Computed values

PET-OMAD-S (machine-learned potential) run on AuSbTe2 (R3m), -3% biaxial strain in the (11-20) plane finished: average volume per atom = 25.7 Å³ per atom
DFT-r2SCAN run on R8 Ge finished: average volume per atom = 20.9 Å³ per atom; vs observed: Ge (Fd-3m): volume = 22.64 Å³/atom (298 K, diffraction)
SevenNet-0 (machine-learned potential) run on Pb2SnNbO6 (P4/mmm) finished: average volume per atom = 14.1 Å³ per atom
rev-vdW-DF2 run on cubic Al (Fm-3m) finished: average volume per atom = 16.6 Å³ per atom; vs observed: volume = 16.41 Å³/atom (diffraction)
DFT-PBE run on tetragonal Li2TaVO6 (P4/m) finished: average volume per atom = 10.7 Å³ per atom
DFT-PBEsol run on rhombohedral ordered MgSe0.2Te0.8 (R3m) finished: average volume per atom = 31.9 Å³ per atom
DFT-PBEsol run on orthorhombic NaAuCl2 (Amm2), external pressure of 3 GPa finished: average volume per atom = 19.4 Å³ per atom
SevenNet-0 (machine-learned potential) run on trigonal WSiC2 (P3m1) finished: average volume per atom = 11.5 Å³ per atom
MACE-MPA-0 (machine-learned potential) run on stannite Cu2MnSnS4, +1.5% uniaxial strain parallel to [100] finished: average volume per atom = 20.6 Å³ per atom
PBE+D3(BJ) run on monoclinic As4P3Cl3 (Pc), biaxial ε∥ = +1.5%, (001) plane finished: average volume per atom = 24.3 Å³ per atom
PBE+D3(BJ) run on Be2PI (P3m1) finished: average volume per atom = 19.7 Å³ per atom
DFT-PBEsol run on cubic SrZn13 (Fm-3c) finished: average volume per atom = 15.5 Å³ per atom; vs observed: volume = 16.37 Å³/atom (diffraction)
CHGNet 0.3.0+D3(BJ) (machine-learned potential) run on orthorhombic HfO2 (Pca21), +1% uniaxial strain parallel to [100] finished: average volume per atom = 11.2 Å³ per atom; vs observed: unstrained HfO2 (P21/c): volume = 11.53 Å³/atom (diffraction)
DFT (LDA) run on trigonal PdReTe4 (P-3m1) finished: average volume per atom = 24.3 Å³ per atom
DFT-PBEsol run on orthorhombic ordered Ta0.5Nb0.5N (Imm2) finished: average volume per atom = 10.6 Å³ per atom
DFT-r2SCAN run on tetragonal ordered Cd0.5Hg0.5S0.5Te0.5 (P4/mmm), external pressure of 4.5 GPa finished: average volume per atom = 23.2 Å³ per atom
DFT-PBE run on YSc5In2N8 (R3m), +4.5% uniaxial strain along [11-20] finished: average volume per atom = 12.6 Å³ per atom
DFT (LDA) run on tetragonal LiBe2SiGe (P4/nmm), biaxial ε∥ = -1%, (001) plane finished: average volume per atom = 13.3 Å³ per atom
PET-OMat-S (machine-learned potential) run on trigonal AsAlN2 (P3m1) finished: average volume per atom = 14.6 Å³ per atom
PBE+D3(BJ) run on trigonal Cd2ZnBr6 (P-3m1) finished: average volume per atom = 27.8 Å³ per atom
DFT (LDA) run on α-quartz SiO2, biaxial ε∥ = +0.8%, (0001) plane finished: average volume per atom = 12.3 Å³ per atom; vs observed: unstrained SiO2 (P3221): volume = 12.57 Å³/atom (diffraction)
DFT-PBEsol run on Sn3PbGe4Si4 (Cm), -0.5% uniaxial strain along [010] finished: average volume per atom = 25.7 Å³ per atom
PET-OMat-S (machine-learned potential) run on tetragonal LuNi2B2C (I4/mmm) finished: average volume per atom = 10.5 Å³ per atom
SevenNet-l3i5 (machine-learned potential) run on rhombohedral AgLiTa2O6 (R3) finished: average volume per atom = 11.9 Å³ per atom